1. rock-salt rubidium chloride: HSEsol (remark: without LO-TO splitting) highest zone-center phonon frequency 116 cm-1; vs experiment: RbCl (Fm-3m): highest zone-centre phonon 118 cm⁻¹ (film, far-infrared transmission)
2. filled skutterudite LaRu₄Sb₁₂: BLYP bulk modulus 76 GPa; vs experiment: bulk modulus 98 GPa
3. BiMg₂VO₆ (Pnma): BLYP formation energy -2.44 eV/atom
4. beta-ferrous sulfate: r2SCAN0 (remark: in its own antiferromagnetic order) net magnetic moment 0.00 μB/atom
5. pyrite-type osmium disulfide: PBE+D3 volume 14.8 Å³/atom; vs experiment: volume 14.79 Å³/atom (diffraction)
6. HfRh (Pm-3m): r2SCANh net magnetic moment 0.17 μB/atom
7. L21-Ni₂TiAl: revTPSS lattice constant a 5.831 Å; vs experiment: a = 5.85 Å (L2_1 (Heusler))
8. PbFeO(BO₃) (Pnma): rev-vdW-DF2 spin moment of Fe 3.40 μB
9. Ca2Fe2O5 (Pnma): AM05 elastic constant C33 194 GPa, elastic constant C44 61.3 GPa, elastic constant C66 58.0 GPa
10. cubic perovskite potassium niobate: PBE+D3 volume 12.8 Å³/atom; vs experiment: KNbO3 (P4mm): volume 12.98 Å³/atom (diffraction)
11. FeV2O4 (Fd-3m): rev-vdW-DF2 elastic constant C33 234 GPa, elastic constant C44 51.8 GPa, elastic constant C66 51.8 GPa
12. paratellurite (tellurium dioxide): BEEF-vdW lattice constant a 5.019 Å, lattice constant c 7.715 Å; vs experiment: a = 4.812, c = 7.616 Å (α (paratellurite), Guinier X-ray powder diffraction)